Calculated properties

When rhombohedral CaPbSe2 (No. 166) is calculated with DFT-r2SCAN, the lattice parameter a is 4.282 Å, the unit-cell edge length c is 21.21 Å, the mass per unit volume is 5.994 g/cm3 and the nearest-neighbor distance averaged over all atoms is 3.013 Å.

When Mo3Ru (Pm-3n) is calculated with DFT-r2SCAN, the lattice parameter a is 4.956 Å, the mass per unit volume is 10.61 g/cm3 and the nearest-neighbor distance averaged over all atoms is 2.551 Å.

We ran DFT-HSE06 on monoclinic ordered Mg0.5Hg0.5O (No. 15) and found that its lattice parameter a is 12.45 Å, its b-axis lattice constant is 3.154 Å, its unit-cell edge length c is 5.747 Å, its mass per unit volume is 8.134 g/cm3, its nearest-neighbor distance averaged over all atoms is 2.016 Å and its β (conventional cell) is 111.6 °.

When SrAgZnAl2 (Imm2) is calculated with DFT-PBEsol, the lattice parameter a is 4.357 Å, the b-axis lattice constant is 4.370 Å, the unit-cell edge length c is 11.00 Å, the mass per unit volume is 4.993 g/cm3 and the nearest-neighbor distance averaged over all atoms is 2.729 Å.

We ran DFT-HSE06 on rhombohedral KYIn2Cl6 (No. 146) and found that its lattice parameter a is 7.788 Å, its unit-cell edge length c is 19.58 Å, its mass per unit volume is 2.763 g/cm3, its nearest-neighbor distance averaged over all atoms is 2.796 Å and its average Cl nearest-neighbor distance is 2.648 Å.

We ran DFT-r2SCAN on monoclinic Na2LaBiS4 (No. 10) and found that its lattice parameter a is 7.093 Å, its b-axis lattice constant is 4.138 Å, its unit-cell edge length c is 7.155 Å, its mass per unit volume is 4.384 g/cm3, its nearest-neighbor distance averaged over all atoms is 2.877 Å and its β (conventional cell) is 109.7 °.

We ran DFT-r2SCAN on rhombohedral ordered In0.2Ga0.6Al0.2Sb (No. 160) and found that its lattice parameter a is 4.404 Å, its unit-cell edge length c is 53.98 Å, its mass per unit volume is 5.274 g/cm3, its nearest-neighbor distance averaged over all atoms is 2.674 Å, its smallest first-neighbour distance of aluminum is 2.677 Å and its distance from Al to its farthest first-shell neighbor is 2.685 Å.

When NiIn (P63/mmc) is calculated with DFT-r2SCAN, the lattice parameter a is 4.001 Å, the unit-cell edge length c is 4.998 Å, the mass per unit volume is 8.316 g/cm3, the nearest-neighbor distance averaged over all atoms is 2.563 Å and the mean interatomic distance between indium and its 6 nearest neighbouring atoms is 2.626 Å.

We ran DFT-r2SCAN on orthorhombic AuCu3 (No. 47) and found that its lattice parameter a is 2.700 Å, its b-axis lattice constant is 3.565 Å, its unit-cell edge length c is 5.430 Å, its mass per unit volume is 12.31 g/cm3 and its nearest-neighbor distance averaged over all atoms is 2.542 Å.

We ran DFT-r2SCAN on monoclinic CaTlSbBr2Cl4 (No. 5) (-3% uniaxial strain along [001]) and found that its lattice parameter a is 7.256 Å, its b-axis lattice constant is 12.37 Å, its unit-cell edge length c is 6.741 Å, its mass per unit volume is 3.666 g/cm3, its nearest-neighbor distance averaged over all atoms is 2.767 Å and its smallest first-neighbour distance of antimony is 2.663 Å.

Measurements on unstrained Ag2ZnSnS4 (pirquitasite, I-4) find a density of 4.822 g/cm³ (X-ray density, natural mineral). Measurements on unstrained Ag2ZnSnS4 (pirquitasite, stannite type, I-42m) find a = 5.786, c = 10.829 Å. We ran DFT-HSE06 on stannite-type Ag2ZnSnS4 (+0.5% biaxial strain in the (001) plane) and found that its lattice parameter a is 5.542 Å, its unit-cell edge length c is 12.15 Å, its mass per unit volume is 4.700 g/cm3, its nearest-neighbor distance averaged over all atoms is 2.430 Å, its smallest first-neighbour distance of silver is 2.565 Å and its distance from Ag to its farthest first-shell neighbor is 2.565 Å.

We ran DFT-r2SCAN on orthorhombic ordered Ge0.5Si0.5O2 (No. 65) and found that its lattice parameter a is 6.045 Å, its b-axis lattice constant is 6.111 Å, its unit-cell edge length c is 2.770 Å, its mass per unit volume is 5.345 g/cm3, its nearest-neighbor distance averaged over all atoms is 1.803 Å and its mean interatomic distance between germanium and its 6 nearest neighbouring atoms is 1.873 Å.

In experiments on ScAg (Pm-3m), a = 3.412 Å (experimental lattice constant quoted from earlier work). When B2 ScAg is calculated with DFT-PBEsol, the lattice parameter a is 3.383 Å, the mass per unit volume is 6.552 g/cm3, the nearest-neighbor distance averaged over all atoms is 2.930 Å and the mean interatomic distance between silver and its 8 nearest neighbouring atoms is 2.930 Å.

We ran DFT-r2SCAN on tetragonal ScAuAg (No. 107) and found that its lattice parameter a is 3.540 Å, its unit-cell edge length c is 8.803 Å, its mass per unit volume is 10.53 g/cm3 and its nearest-neighbor distance averaged over all atoms is 2.870 Å.

When cubic Be4Se3O (No. 215) is calculated with DFT-r2SCAN, the lattice parameter a is 4.834 Å, the mass per unit volume is 4.248 g/cm3 and the nearest-neighbor distance averaged over all atoms is 1.946 Å.

When tetragonal BaRh2GeAs (No. 107) (+1.5% biaxial strain in the (001) plane) is calculated with DFT-r2SCAN, the lattice parameter a is 4.157 Å, the unit-cell edge length c is 12.68 Å, the mass per unit volume is 7.440 g/cm3, the nearest-neighbor distance averaged over all atoms is 2.648 Å, the smallest first-neighbour distance of barium is 3.462 Å and the distance from Ba to its farthest first-shell neighbor is 4.157 Å.